Computed values

## tetragonal potassium uranate (K2UO4) (I4/mmm, tetragonal)
GGA-PBEsol results
cell volume per atom: 17.5 Å³/atom
lab value: volume 17.62 Å³/atom (diffraction)

## IrRu (Pm-3m)
vdW-DF2 results
remark: doubtful
cell volume per atom: 16.1 Å³/atom

## rhombohedral perovskite potassium niobate
MACE-MPA-0 (machine-learned potential) results
cell volume per atom: 13.7 Å³/atom
lab value: KNbO3 (P4mm): volume 12.98 Å³/atom (diffraction)

## trigonal Mo2WO8 (P-3m1, trigonal)
rVV10 results
cell volume per atom: 15.6 Å³/atom